Simulation summary

PbSi5C6 (space group Pmm2)
functional: PBEsol
remark: without LO-TO splitting
highest Γ-point phonon frequency: 876 1/cm

In3AlSbAs3 (space group Pmm2), at 2 GPa
functional: LDA
remark: without LO-TO splitting
highest Γ-point phonon frequency: 347 1/cm

Ca2SiO4 (space group Fddd)
functional: r2SCAN+D4
remark: without LO-TO splitting
highest Γ-point phonon frequency: 935 1/cm

lanthanum nickel nitride (La2NiN2) (space group I4/mmm)
functional: LDA
remark: without LO-TO splitting
highest Γ-point phonon frequency: 618 1/cm

MgAl2O4 (space group Cmcm), -0.5% uniaxial strain along [001]
functional: r2SCAN
remark: without LO-TO splitting
highest Γ-point phonon frequency: 814 1/cm
expt.: unstrained MgAl2O4 (cubic spinel, Fd-3m): highest zone-centre phonon = 768 cm⁻¹ (single crystal, confocal Raman)

lanthanum zirconium nitride (LaZr3N4) (space group Cmmm)
functional: MACE-MPA-0 (machine-learned potential)
remark: without LO-TO splitting
highest Γ-point phonon frequency: 563 1/cm

Ba-Pd-Pt-Ag compound BaPd2Pt2Ag (space group Imm2)
functional: SevenNet-0 (machine-learned potential)
remark: without LO-TO splitting
highest Γ-point phonon frequency: 202 1/cm

Cs2SnCl4Br2 (space group I4/mmm)
functional: PBEsol
remark: without LO-TO splitting
highest Γ-point phonon frequency: 285 1/cm

BaBePH (space group P3m1)
functional: MACE-MPA-0 (machine-learned potential)
remark: without LO-TO splitting
highest Γ-point phonon frequency: 1375 1/cm

lead selenide (Pb5Se7) (space group C2/m)
functional: SevenNet-l3i5 (machine-learned potential)
remark: without LO-TO splitting
highest Γ-point phonon frequency: 143 1/cm

CuHg2InSe4 (space group I-4), +0.5% biaxial strain in the (001) plane
functional: PBEsol
remark: without LO-TO splitting
highest Γ-point phonon frequency: 208 1/cm

Ti-Ag-Zn-Cd compound TiAgZnCd (space group P4mm)
functional: PBEsol
remark: without LO-TO splitting
highest Γ-point phonon frequency: 228 1/cm

CaPtSi2 (space group P63/mmc)
functional: MACE-MPA-0 (machine-learned potential)
remark: without LO-TO splitting
highest Γ-point phonon frequency: 300 1/cm

lutetium cobalt boride (LuCo2B2) (space group Fddd)
functional: PBEsol
remark: without LO-TO splitting
highest Γ-point phonon frequency: 794 1/cm

tantalum hafnium molybdenum sulfide (TaHfMoS6) (space group P3m1)
functional: rVV10
remark: without LO-TO splitting
highest Γ-point phonon frequency: 405 1/cm

Nb-Co-Zn compound NbCo2Zn (space group Fm-3m), -1.2% equibiaxial strain in (001)
functional: PET-OMat-S (machine-learned potential)
remark: without LO-TO splitting
highest Γ-point phonon frequency: 228 1/cm

Pd4PtAg4 (space group I4/mmm)
functional: PBEsol
remark: without LO-TO splitting
highest Γ-point phonon frequency: 186 1/cm

AlSbO4 (space group P2_1)
functional: HSE06
remark: without LO-TO splitting
highest Γ-point phonon frequency: 1052 1/cm

LaHBrI (space group R3m), under 1 GPa
functional: r2SCAN+D3(BJ)
remark: without LO-TO splitting
highest Γ-point phonon frequency: 971 1/cm

W-Ir-Cu compound W2IrCu (space group Cmmm)
functional: PET-MAD-S 1.6 (machine-learned potential)
remark: without LO-TO splitting
highest Γ-point phonon frequency: 210 1/cm

W4SeTe7 (space group Cm), +1.6% uniaxial strain along [001]
functional: r2SCAN+rVV10
remark: without LO-TO splitting
highest Γ-point phonon frequency: 262 1/cm

B4CO4 (space group I-4)
functional: PET-OMAD-S (machine-learned potential)
remark: without LO-TO splitting
highest Γ-point phonon frequency: 1169 1/cm

Zr-Ti-Ag compound ZrTiAg (space group I4mm), uniaxial ε_[100] = +2%, ε⊥ = 0
functional: EAM (force field)
remark: without LO-TO splitting
highest Γ-point phonon frequency: 214 1/cm

IO2F (space group Cc), +3% equibiaxial strain in (010)
functional: r2SCAN+D3(BJ)
remark: doubtful: it relaxed to a cell whose proportions differ from the given one's by over 8%; without LO-TO splitting
highest Γ-point phonon frequency: 892 1/cm